DFT results

compound	space group	case	method	remark	result	measured
ZnP2	P41212	-	r²SCAN+rVV10	-	ΔEf -0.31 eV/atom	formation enthalpy -101.7 kJ/mol (tetragonal, 298 K)
C6GeSi5	P-4m2	-	r²SCAN+rVV10	-	ΔEf -0.21 eV/atom	-
Pb5SSe9Sn5	Cm	-	vdW-DF3-opt2	-	magnetic moment per atom 0.00 μB per atom	-
HgVO3	P-1	-	r²SCAN+rVV10	-	modulus of rigidity 25 GPa; modulus of elasticity 67 GPa	-
BaBiO3	R3	-	r2SCAN	-	V/N 18.2 A^3/atom	BaBiO3 (C2/m): volume 16.42 Å³/atom (diffraction)
Ba2F5Tl	Cm	-	r²SCAN+rVV10	-	calculated lowest direct bandgap 3.77 eV	-
NbFeSb	Pnma	-	r2SCAN	-	minimum swap energy ΔE_swap over pairs of unlike atoms 1.16 eV	-
Ge3Si	P3m1	(0001)-oriented surface	r²SCAN+rVV10	may be polar	surface formation energy 1.56 J/m²	-
C3ScTa2	Immm	(103)-oriented surface, slab: large	BEEF-vdW, on RPBE's structures	-	H adsorption energy (BEEF-vdW) -0.15 eV	-
Ba4Au2Sc2HfO8	I4/mmm	element: O	r2SCAN	-	O vacancy formation energy E_vac at the surface 6.73 eV	-
AlAu2La2	Immm	-	r2SCAN	-	D_calc 9.20 g cm⁻³; energy relative to competing phases 85 meV/atom; atomisation energy per atom 4.43 eV/atom; N(EF) 1.05 per eV per atom	-
CsCuS3Sn	P2_1/m	-	r²SCAN+rVV10	-	D_calc 4.10 g cm⁻³; energy relative to competing phases 78 meV/atom; atomisation energy per atom 3.64 eV/atom	-
GeNi3Th4	Pmm2	-	r2SCAN	-	V/N 22.5 A^3/atom	-
Lu3Pd5	Cmcm	-	r²SCAN+rVV10	-	magnetic moment per atom 0.00 μB per atom	-
Ir2La2O	Fd-3m	-	r2SCAN	-	magnetic moment per atom 0.00 μB per atom	-
Co5Ge	Cmme	(312)-oriented surface	r2SCAN	-	surface formation energy 1.89 J/m²	-
AgCdRe2Ti3	Cmmm	(010)-oriented surface, slab: large	r2SCAN	-	meta-GGA (r2SCAN) adsorption energy for *H -0.08 eV	-
NiRuW2	Pmmn	-	r2SCAN	-	magnetic moment per atom 0.00 μB per atom	-
GaAlN2	P-4m2	(001) surface	r2SCAN	-	surface formation energy 3.37 J/m²	-
β-O3Te	-	-	r2SCAN	-	magnetic moment per atom 0.00 μB per atom	-
BaLa2N2O3Si	P4/mbm	-	r²SCAN+rVV10	-	V/N 14.8 A^3/atom	-
Bi3S6Sc	R-3	(21-34)-oriented surface	r²SCAN+rVV10	-	surface formation energy 0.47 J/m²	-
B2 GaRu	-	(221)-oriented surface	r2SCAN	-	work function φ 4.78 eV	-
BaF6Re	R-3m	-	HSE06	-	calculated energy band gap 4.07 eV	-
CaGa2O4	Pna21	-	r2SCAN	-	ΔEf -2.46 eV/atom	-
Cd4ZnBe3S8	Pc	-	r²SCAN+rVV10	-	ΔEf -0.95 eV/atom	-
RuSeZr	P4/nmm	-	r2SCAN	the magnetic order is undecided	magnetic moment per atom 0.19 μB per atom	-
BDyO3	C2/c	(31-1)-oriented surface	r2SCAN	-	surface formation energy 0.96 J/m²	-
C2Nb2Zr	C2/m	-	r2SCAN	-	ΔEf -0.70 eV/atom	-
AuPt3	P-3m1	(0001)-oriented surface	r2SCAN	-	surface formation energy 0.82 J/m²	-
Ba3O7Ti2	I4/mmm	-	r2SCAN	-	ΔEf -3.34 eV/atom	-
Ga7Ni9Zn2	P-31m	-	r2SCAN	-	magnetic moment per atom 0.00 μB per atom	-